Computed values

With DFT (PBE), we obtain for scandium nitride (P6<sub>3</sub>/mmc) (initial structure: P-3m1) a bulk modulus of 188 GPa. Experiment gives ScN (Fm-3m) a bulk modulus of 221 GPa (powder, synchrotron XRD in a diamond anvil cell to 53.9 GPa). Calculations on ordered Cd<sub>0.25</sub>Mg<sub>0.75</sub>Te (Cm) with DFT (PBEsol) yield a mean distance from the Mg site to its 4 nearest neighbours of 2.789 Å. With DFT (PBE), we obtain for Hf1 O4 W1 (I-4m2) a density of 9.237 g/cm³, a mean distance to the nearest neighbour of 2.027 Å, a lattice constant a of 4.033 Å, a lattice constant c of 9.425 Å and a mean distance from the W site to its 6 nearest neighbours of 2.042 Å. With DFT (PBEsol), we obtain for Lu1 O6 Sr2 V1 (P4/mmm) a density of states within about 0.2 eV of the Fermi level of 0.171 states/eV per atom. With DFT (PBEsol), we obtain for Co3 Pd1 (Imm2) (-2.4% isotropic strain within the (010) plane) a net magnetic moment of 1.35 μB/atom. With LDA+U, we obtain for monoclinic MnSb<sub>2</sub>S<sub>4</sub> (+1.5% isotropic strain within the (001) plane) a net magnetic moment of 0.71 μB/atom. With DFT (r2SCAN), we obtain for PbGe3 (C2/m) (remark: doubtful: it includes the strain energy of another functional's geometry) a formation energy of 0.18 eV/atom. With PBE+D3(BJ), we obtain for Ga2SeS (P-6m2) (-2.4% uniaxial strain along [11-20], other dimensions held) an energy relative to the unstrained cell of 4.805 meV/atom and a uniaxial stress, positive in tension of -2.619 GPa. Calculations on Cd1 F1 P1 Zn1 (P-6m2) with PET-MAD-S 1.6 (machine-learned potential) (remark: without LO-TO splitting) yield a highest zone-center phonon frequency of 364 cm-1. Calculations on B1 Ba3 O3 P1 (P6<sub>3</sub>/mmc) (-1% isotropic strain within the (0001) plane) with DFT (PBE) yield an energy relative to the unstrained cell of 1.733 meV/atom and a mean in-plane stress, positive in tension of -1.214 GPa. With PET-MAD-S 1.6+D3(BJ) (machine-learned potential), we obtain for ordered AlTe<sub>0.5</sub>Se<sub>0.5</sub> (R3m) a lowest optical phonon at the zone centre (negative if imaginary) of 57.95 cm⁻¹. Calculations on Cu4 O1 S1 (P-43m) (+1% uniaxial deformation along [111]) with DFT (PBE) yield an energy relative to the unstrained cell of 0.119 meV/atom.